DFT results

Crystal & Case & Method & Magnetization M [Bohr magnetons per atom] & measured \\
\hline
cubic FeO$_3$Sr & +4.5% uniaxial deformation along [001], cell otherwise fixed & HISS & 0.80 & unstrained FeO3Sr (Pm-3m): saturation moment per atom 0.7 μB (in a saturating field, 4 K, pulsed-field magnetization along [111]) \\